Calculated properties

trigonal Mo₂ReS₆ (space group P3m1), biaxially strained by +3% in the (0001) plane
functional: PBE+D3(BJ)
mean atomic volume: 18 A^3/atom

SnGe7 (space group Cm)
functional: PET-OMat-S (machine-learned potential)
mean atomic volume: 26 A^3/atom

orthorhombic ordered Ta₀.₅Nb₀.₅Mo₀.₅W₀.₅N₂ (space group Pmm2)
functional: CHGNet 0.3.0 (machine-learned potential)
mean atomic volume: 11 A^3/atom

InGaZnO4 (space group R3m), +0.8% biaxial strain in the (0001) plane
functional: PET-MAD-S 1.6 (machine-learned potential)
mean atomic volume: 12 A^3/atom

orthorhombic tridymite (SiO2) (space group C2221)
functional: DFT (PBEsol)
mean atomic volume: 15 A^3/atom
observed: volume 15.08 Å³/atom (diffraction)

orthorhombic Ga₃PAs₂ (space group Imm2)
functional: DFT (PBE)
mean atomic volume: 23 A^3/atom

cubic antiperovskite MgCNi₃
functional: RPBE
mean atomic volume: 11 A^3/atom

LiAg3O2 (space group R-3m)
functional: r²SCAN+D3(BJ)-ATM
mean atomic volume: 16 A^3/atom
observed: LiAg3O2 (Ibam): volume 14.10 Å³/atom (diffraction)